Calculations on Al3 B1 Ga5 N12 Sc3 [P31m] ((10-10)-plane biaxial strain: -2%) with r²SCAN yield a lattice parameter c of 10.10 Å, a density of 4.652 g/cm3, a ⟨dNN⟩ of 1.856 Å, a smallest first-neighbour distance of gallium of 1.889 Å, a distance from Ga to its farthest first-shell neighbor of 2.058 Å and a perpendicular strain ε⊥ along the (10-10) normal of 1.623 %.
With PBE, we obtain for L12 Ni3Fe [Pm-3m] a density of states at the Fermi level of 0.800 states/eV per atom, an average band velocity magnitude at EF of 3.080 10⁵ m/s, a spin polarisation of the electronic states near the Fermi level of -62.81 % and a maximum site-projected spin moment of 2.899 μ_B. In experiments on it, the ordered moment is 2.97 μB (for Fe, neutron diffraction).